Task: estimate the rev-vdW-DF2 result for C7H5N (space group Pc).
Answer: computed band gap 3.45 eV

Task: estimate the MACE-MPA-0 (machine-learned potential) result for GdPdGe (space group P-62m).
Answer: volume per atom 20.4 Å³ per atom

Q: What does HSE06 give for Mn₂CoSi (space group No. 216) (at the lattice parameters of Mn₂CoZn) (remark: doubtful: the cells may be in different spin or electronic states, so their differences needn't come from the stated change)?
A: The maximum atom-resolved spin moment is 3.974 Bohr magnetons.

Task: estimate the r2SCAN result for Ti₁₀Zn₈InGa (space group No. 139).
Answer: volume per atom 15.6 Å³ per atom

Q: What does r2SCAN give for Ag₂SnBiTe₄ (space group No. 65)?
A: The crystallographic density D_x is 7.529 g/cm³ and the avg. NN distance r_NN is 3.062 Å.

Task: estimate the HSE06+D3 result for C₆H₃Cl₃ (space group No. 15) (-0.8% equibiaxial strain in (001)).
Answer: unit-cell parameter a 9.488 Å, unit cell dimension b 11.21 Å, c-axis length 7.242 Å, crystallographic density D_x 1.663 g/cm³, avg. NN distance r_NN 1.315 Å and shortest H nearest-neighbour distance 1.082 Å

Q: What does r2SCAN give for Sc₃Te₂Se₂ (space group No. 12)?
A: The K_0 is 54 GPa.

Q: What does LDA give for CsCl-type cadmium oxide (under 3 GPa pressure)?
A: The computed band gap is 0.00 eV.
Experiment gives CdO (Fm-3m) at ambient pressure an optical gap of 2.5 eV.

Task: estimate the PET-OMat-S (machine-learned potential) result for zinc-blende GaSb (space group F-43m).
Answer: K_0 46 GPa
As measured, GaSb (F-43m) has a bulk modulus of 56.5 GPa.

Q: What does PBEsol give for Pt2CuAl (space group P2/m)?
A: The volume per atom is 14.0 Å³ per atom.

Q: What does WC give for BaLa₂Nb₂O₉ (space group No. 139) (remark: doubtful: it includes the strain energy of another functional's geometry)?
A: The enthalpy of formation is -3.13 eV/atom.

Q: What does PET-MAD-S 1.6 (machine-learned potential) give for Cs₂TaBr₆ (space group No. 225)?
A: The arithmetic mean of the Voigt and Reuss shear moduli is 7.36 GPa, the Hill-averaged Young's modulus is 18.21 GPa, the C11 is 18.54 GPa, the C12 is 7.99 GPa, the C44 is 9.21 GPa and the Poisson's ratio ν_H in the Hill approximation is 0.236.

Q: What does r2SCAN give for PtCo₅Al₆ (space group No. 65)?
A: The mean density of states in a window of roughly ±0.4 eV centred on E_F is 0.378 states/eV per atom, the spin polarization around the Fermi energy is 39.03 % and the maximum atom-resolved spin moment is 0.735 Bohr magnetons.

Task: estimate the PBEsol result for TaIrCuIn (space group No. 216).
Answer: computed band gap 0.29 eV

Task: estimate the PBEsol+DMFT result for VFeCoNi (space group No. 47) (at the lattice parameters of VRuCoNi).
Answer: largest local d moment surviving at long times in the paramagnet 0.969 Bohr magnetons, largest instantaneous d-shell magnetic moment 2.011 Bohr magnetons and quasiparticle mass enhancement 1.990

Q: What does PBEsol give for chalcostibite copper antimony disulfide (under 1.5 GPa pressure)?
A: The volume per atom is 19.6 Å³ per atom.
Experimentally, CuSbS2 (Pnma) at ambient pressure has a volume of 20.70 Å³/atom (diffraction).

Task: estimate the PET-OMat-S (machine-learned potential) result for YCo₅ (space group No. 191) (+0.5% uniaxial deformation along [112̄0]).
Answer: elastic strain energy 0.148 meV per atom and stress along the uniaxial loading direction (positive for tension) 0.674 GPa

Q: What does HSE06 give for Mg₂CdGeO₄ (space group No. 8)?
A: The computed band gap is 0.88 eV.

Task: estimate the r²SCAN+D3(BJ) result for C₁₂H₁₀Cl₂ZnN₂O₄ (space group No. 2) (-3% uniaxial deformation along [100]) (remark: doubtful: the cell isn't fully relaxed).
Answer: directionally averaged hole effective mass (harmonic mean) 1.290 m_0, elastic strain energy 1.067 meV per atom and stress along the uniaxial loading direction (positive for tension) -1.111 GPa

Q: What does r2SCAN give for Pt7Pb (space group Fm-3m) (on the lattice of Pt7Ge)?
A: The mean density of states in a window of roughly ±0.2 eV centred on E_F is 1.019 states/eV per atom, the arithmetic mean of the Voigt and Reuss shear moduli is 63.21 GPa, the Hill-averaged Young's modulus is 177.8 GPa, the C11 is 380.4 GPa, the C12 is 283.0 GPa and the C44 is 75.23 GPa.

Q: What does r²SCAN+SOC give for Co₂MnGa (space group No. 123) (relaxed from P4/mmm polymorph 1)?
A: The computed band gap is 0.00 eV.
In experiments on Co2MnGa (L2_1 full Heusler, Fm-3m), the band gap is 0 eV (metallic, no gap).

Task: estimate the PBEsol result for TlVF₆ (space group No. 148).
Answer: C11 5.60 GPa, C12 1.17 GPa, C13 1.18 GPa, C33 8.59 GPa and C44 3.80 GPa

Q: What does HISS give for rutile tin dioxide?
A: The computed E_g^dir is 4.391 eV.
Experimentally, it has a band gap of 3.6 eV (n-type).

Q: What does PBEsol give for TaCo₂ (space group No. 227) (-4.5% uniaxial deformation along [111])?
A: The mean density of states in a window of roughly ±0.2 eV centred on E_F is 1.405 states/eV per atom, the spin polarization around the Fermi energy is -19.82 %, the maximum atom-resolved spin moment is 0.494 Bohr magnetons, the elastic strain energy is 34.21 meV per atom and the stress along the uniaxial loading direction (positive for tension) is -20.16 GPa.

Q: What does optB86b-vdW give for Fe3Co4Ni3 (space group P3m1)?
A: The computed band gap is 0.00 eV.

Task: estimate the MACE-MPA-0+D3(BJ) (machine-learned potential) result for Os₂Sb₂TeS (space group No. 2).
Answer: volume per atom 20.2 Å³ per atom

Q: What does HSE06 give for Ca₈Ir (space group No. 225) (remark: doubtful)?
A: The mean density of states in a window of roughly ±0.2 eV centred on E_F is 0.568 states/eV per atom.

Q: What does LDA give for VCrGaC (space group No. 186)?
A: The volume per atom is 10.9 Å³ per atom.

Q: What does PET-OMat-S (machine-learned potential) give for In₂B₃N₅ (space group No. 119) (under 2 GPa pressure)?
A: The volume per atom is 9.1 Å³ per atom.

Task: estimate the HSEsol result for Ba₃Sr₃Ir₃Al₂Ga (space group No. 8) (uniaxial [010] strain of +1.6%, laterally clamped).
Answer: mean density of states in a window of roughly ±0.4 eV centred on E_F 0.669 states/eV per atom, elastic strain energy 1.821 meV per atom and stress along the uniaxial loading direction (positive for tension) 0.918 GPa

Task: estimate the r2SCAN result for FeZn13 (space group C2/m) (+2.4% biaxial strain in the (001) plane) (remark: doubtful).
Answer: elastic strain energy 8.717 meV per atom

Task: estimate the PBEsol result for GaSnBi (space group I4mm) (-0.5% biaxial strain in the (100) plane).
Answer: volume per atom 24.8 Å³ per atom